SnSi2CGe2 in I-4m2; DFT-LDA; theoretical bandgap: 0.00 eV
ZnWO$_4$ in C2/c; rVV10 (remark: doubtful); b: 12.69 Å
Cr$_3$Fe$_3$Ge$_2$ in Amm2; GGA-PBEsol; density of states N(E) averaged over approximately E$_F$ ± 0.2 eV: 0.923 states/eV per atom; spin polarization near the Fermi level: 0.84 %; highest spin magnetic moment among all atomic sites: 1.955 Bohr magnetons
epsilon-Cu$_3$Sn in Pmmn, +0.75% biaxial strain in the (001) plane; DFT-LDA; maximum distance from Cu to its first-shell neighbors: 2.900 Å; lattice strain Δd/d$_0$ of the (001) planes: -1.027 %
Mg$_2$CdZn$_3$O$_6$ in P3m1; rSCAN; theoretical E$_g$ (direct): 1.721 eV
LaPbAlTiO$_6$ in P4$_2$/mmc, -3% biaxial strain in the (001) plane; r²SCAN (remark: doubtful); average electron effective mass: 1.38 m_0
TiNi$_2$Sb in P6$_3$/mmc; GGA-PBEsol; crystal density: 8.326 g cm⁻³; avg. NN distance r$_{NN}$: 2.502 Å; a-axis length: 4.127 Å; c-axis lattice parameter: 7.762 Å; mean bond length between the Ti site and its 14 nearest neighbours: 2.844 Å
CuPt-ordered InGaSb$_2$, +2% biaxial strain in the (0001) plane; DFT-LDA; elastic strain energy: 7.539 meV per atom; average in-plane stress (tensile positive): 1.900 GPa
MgZnSi$_2$O$_6$ in R3; HSE; theoretical bandgap: 6.65 eV
willemite-II Si$_3$N$_4$ in I$\bar{4}$3d, -1% biaxial strain in the (111) plane; GFN1-xTB (tight binding) (remark: doubtful); hole effective mass (harmonic mean over directions): 2.211 m_0
Na$_2$Cu$_4$S$_3$ in C2/m, +2.4% biaxial strain in the (010) plane; r²SCAN; maximum distance from Cu to its first-shell neighbors: 2.781 Å; lattice strain Δd/d$_0$ of the (010) planes: -1.377 %
MgCdZn$_2$Se$_4$ in P3m1; GGA-PBEsol; average volume per atom: 24.7 A^3/atom
ScAuGe in P6$_3$mc; LAK (remark: doubtful); density of states N(E) averaged over approximately E$_F$ ± 0.2 eV: 0.132 states/eV per atom
Sn4S5Se3, sheet, +1.2% biaxial strain in its plane; GGA-PBEsol (remark: doubtful); CBM depth below vacuum: 5.25 eV
costibite CoSbS in Pmn21, -3% biaxial strain in the (100) plane, other dimensions held; GGA-PBEsol (remark: doubtful); density of states N(E) averaged over approximately E$_F$ ± 0.2 eV: 0.107 states/eV per atom
ZnHgSSe in R3m, +2% uniaxial strain along [11-20]; MACE-MPA-0 (machine-learned potential); average volume per atom: 25.5 A^3/atom
TaNb$_2$WC$_2$ in P3m1, -2% biaxial strain in the (0001) plane; GGA-PBE; lattice strain Δd/d$_0$ of the (0001) planes: 1.270 %
Pb4C3Ge in P-43m; DFT-LDA; E$_f$: 1.27 eV/atom
Pb2HfTiO6 in Fm-3m, -2.4% uniaxial strain along [110]; r²SCAN; crystal density: 9.448 g cm⁻³; avg. NN distance r$_{NN}$: 2.128 Å; shortest bond length from Pb to its first coordination sphere: 2.764 Å; maximum distance from Pb to its first-shell neighbors: 2.929 Å; mean transverse strain ε$_{trans}$: 0.820 %
Sr$_2$ZrSnO$_6$ in I4/m, on the lattice of Sr2ZrPbO6; HSE06@PBE; theoretical bandgap: 5.60 eV
ZrWN in P3m1; SevenNet-0 (machine-learned potential); compression modulus: 203 GPa
Pt in Im$\bar{3}$m; MS2 (remark: doubtful); energy relative to the face-centred cubic (fcc) structure: 100.6 meV per atom
MoSe$_2$, nanosheet, +2% uniaxial strain in its plane, at right angles to a shortest lattice vector; GGA-PBE; valence band maximum below the vacuum level: 5.36 eV
LiGe in Immm; SCAN; average volume per atom: 19.3 A^3/atom; vs experimental value: LiGe (I41/a): volume 17.23 Å³/atom (293 K, diffraction)